{"formula": "ordered Na₀.₅Li₁.₅BeS₂", "sg": "Cm, monoclinic", "xc": "HSE06+BSE", "binding energy of the lowest direct exciton [eV]": 0.538, "energy of the lowest bright exciton [eV]": 4.692, "refractive index at 589 nm with excitons": 2.291}
{"formula": "BrCl₅RbScZn", "sg": "P1, triclinic", "xc": "HSE06+BSE", "binding energy of the lowest direct exciton [eV]": 1.444, "energy of the lowest bright exciton [eV]": 3.510, "refractive index at 589 nm with excitons": 1.906}
{"formula": "BiCsF₆KRb", "sg": "R3, rhombohedral", "xc": "HSE06+BSE", "binding energy of the lowest direct exciton [eV]": 2.005, "energy of the lowest bright exciton [eV]": 4.354, "refractive index at 589 nm with excitons": 1.641}
{"formula": "sodium tungsten oxide (Na₂WO₄)", "sg": "I-42m, tetragonal", "xc": "HSE06+BSE", "binding energy of the lowest direct exciton [eV]": 3.455, "energy of the lowest bright exciton [eV]": 3.343, "refractive index at 589 nm with excitons": 1.638, "lab value": "Na2WO4 (Fd-3m): refractive index = 1.679 (powder, at 589 nm, grain immersion)"}